Calculated properties

DFT (PBEsol) run on Mg₃Zn₃S₄Se₂ [P3m1, No. 156] finished: ε(0) = 8.3
DFT (PBEsol) run on CuAl2-type FeGe₂, P = 6 GPa finished: wavenumber of the lowest-lying optical phonon at the Brillouin zone centre (negative if imaginary) = 154.5 1/cm
hybrid DFT (HSE06) run on NaAgO₂ [C2/c, No. 15] finished: mean atomic volume = 15.3 A^3/atom
hybrid DFT (HSE06) run on YRuGe₃ [I4mm, No. 107] finished: formation enthalpy = -0.61 eV atom⁻¹
DFT (r2SCAN) run on Nb3W2 [R-3m] (remark: without LO-TO splitting) finished: highest optical phonon frequency at Γ = 242 1/cm
PET-MAD-S 1.6 (machine-learned potential) run on high-pressure clinoenstatite (MgSiO₃), P = 8 GPa finished: mean atomic volume = 9.5 A^3/atom [experiment: MgSiO3 (Pbca) at ambient pressure: volume 10.43 Å³/atom (diffraction)]
DFT (r2SCAN) run on perovskite BiInO₃ [Pna2₁, No. 33], (001) plane strained biaxially by +2.4%, remaining dimensions unchanged (remark: without LO-TO splitting) finished: highest optical phonon frequency at Γ = 561 1/cm
DFT (r2SCAN) run on ScCu₄Cd [F-43m, No. 216], (110) biaxial strain, ε = -1.2% finished: theoretical density = 8.115 g/cm³, average nearest-neighbor distance = 2.583 Å, shortest Cu–neighbor distance in the first coordination shell = 2.439 Å, longest Cu–X distance (X = first-shell neighbor) = 2.499 Å, out-of-plane strain ε⊥ for the (110) orientation = 0.951 %
OFR2 run on CuInSiSe₄ [I-4, No. 82] finished: calculated energy band gap = 1.20 eV
optB86b-vdW+SOC run on Ti2CrN [R-3m], on the lattice of Zr2CrN finished: net magnetization = 1.05 μB/atom
DFT (PBEsol) run on YNbGa [P4/nmm, No. 129] finished: bulk modulus = 92 GPa
DFT (r2SCAN) run on Ba₂ZnPb [Fm-3m, No. 225] finished: calculated energy band gap = 0.00 eV
PET-MAD-S 1.6 (machine-learned potential) run on LiAlSi [F-43m] finished: mean atomic volume = 17.2 A^3/atom [experiment: volume 17.38 Å³/atom (diffraction)]
DFT (PBEsol) run on MgRh₂Si [Fm-3m, No. 225] (remark: without LO-TO splitting) finished: highest optical phonon frequency at Γ = 360 1/cm
DFT (r2SCAN) run on LaWN3 [Cmcm] finished: formation enthalpy = -1.14 eV atom⁻¹
DFT (r2SCAN) run on AgHg₂InS₄ [I-42m, No. 121], uniaxial strain ε = +1% along [001] (remark: without LO-TO splitting) finished: highest optical phonon frequency at Γ = 306 1/cm
WC run on CaCdCu₄O₆ [Pmm2, No. 25] (remark: doubtful: it includes the strain energy of another functional's geometry) finished: formation enthalpy = -1.03 eV atom⁻¹
DFT (PBEsol) run on TiIrBi [F-43m, No. 216], P = 2 GPa (remark: without LO-TO splitting) finished: highest optical phonon frequency at Γ = 207 1/cm
PBEsol+U run on AgCuGa₂O₄ [P-6m2, No. 187] finished: calculated energy band gap = 1.00 eV
DFT (PBEsol) run on HfPt₂Ga [P6₃/mmc, No. 194], (11-20) biaxial strain, ε = +1.5% (remark: without LO-TO splitting) finished: highest optical phonon frequency at Γ = 230 1/cm
HSE12 run on Mg₂CdIr₉ [Imm2, No. 44] finished: calculated energy band gap = 0.00 eV
DFT (r2SCAN) run on Ga2AlN3 [P3m1], -1.5% uniaxial strain along [0001] (remark: without LO-TO splitting) finished: highest optical phonon frequency at Γ = 785 1/cm
rSCAN run on TaMoAs₂ [Imm2, No. 44], (100) biaxial strain, ε = -2% finished: mean atomic volume = 16.4 A^3/atom
HSEsol run on Ru₃Zn₂Ge [P2/m, No. 10] finished: calculated energy band gap = 0.00 eV